DFT results

Cu₂Fe [Fmmm, #69] / DFT (PBEsol) (remark: not the ground state) / volume per atom 11.2 Å³/atom
IrMn₃N [Pm3̄m, #221] / r2SCAN meta-GGA (remark: not the ground state; doubtful) / volume per atom 10.4 Å³/atom [experimental value: volume 11.98 Å³/atom (diffraction)]
TiNaK₂OF₅ [I4mm, #107] / r2SCAN meta-GGA / volume per atom 14.3 Å³/atom
W₃TaSe₈ [P6̄m2, #187], -2% uniaxial strain along [11-20] / r²SCAN+D3(BJ) / volume per atom 20.7 Å³/atom